First-principles data

| formula | space group | case | measured | theory | remark | result |
|---|---|---|---|---|---|---|
| orthorhombic O6SSn3 | Cmcm | at 2 GPa | - | DFT-LDA | doubtful | directional harmonic mean hole mass ⟨1/mh*⟩⁻¹ 4.463 m_0 |
| cubic Mn3NZn | Pm-3m | - | ordered moment = 1 μB (cubic, for Mn, 4.2 K, Mn II site) | DFT (PBEsol) | - | mean density of states in a window of roughly ±0.2 eV centred on EF 0.789 states/eV per atom; spin polarization around the Fermi energy -16.53 %; highest spin moment of any atom 1.295 Bohr magnetons; polarization-averaged intraband plasma energy 4.083 eV; directionally averaged resistivity–mean free path product 9.081 10⁻¹⁶ Ω m² |
| tetragonal CdCu2O6Pb3 | P4mm | on the lattice of CdSn3Cu2O6 | - | DFT-LDA | - | magnetic moment 0.0 μB per atom |
| trigonal FeLi2P2S6 | P312 | +0.5% biaxial strain in the (0001) plane | - | PBEsol+U | - | calculated bandgap energy 0.0 eV |
| rhombohedral In2O6SnZn | R-3 | - | - | DFT (PBE) | - | me* 0.17 m_0 |
| monoclinic CdO8W2Zn | P2 | -1.6% uniaxial strain along [100] | - | SevenNet-l3i5 (machine-learned potential) | - | V/N 12 Å^3/atom |
| cubic Ga2MnO4 | Fd-3m | - | - | LAK | - | calculated lowest direct bandgap 2.009 eV |
| hexagonal InP | P-6m2 | - | InP (F-43m): bulk modulus = 71 GPa (from measured elastic constants) | GFN1-xTB (tight binding) | - | bulk modulus B0 87 GPa |
| orthorhombic NbS8W3 | Pmm2 | - | - | DFT-LDA | doubtful | mean density of states in a window of roughly ±0.4 eV centred on EF 0.231 states/eV per atom |
| orthorhombic O6Sc2SrTi | Imm2 | on the lattice of BaSc2TiO6 | - | DFT (PBEsol) | - | average distance from each atom to its closest neighbor 1.974 Å; mean Sr-site bond distance (CN = 5) 2.552 Å |
| wurtzite CdO | P6_3mc | - | CdO (cubic, Fm-3m): Debye temperature = 415 K | DFT (PBEsol) | - | C44 17.85 GPa; Hill-averaged Poisson ratio 0.425; polycrystalline longitudinal sound velocity 4.360 km s⁻¹; transverse sound velocity vt of the polycrystalline aggregate 1.575 km s⁻¹; Debye temperature from elastic constants 210.0 K |
| C15 Co2Ti | Fd-3m | - | a = 6.704 Å (cubic) | DFT (PBEsol) | - | ρ_calc 7.856 g/cm3; average distance from each atom to its closest neighbor 2.447 Å; unit-cell parameter a 6.544 Å; mean Ti-site bond distance (CN = 16) 2.743 Å |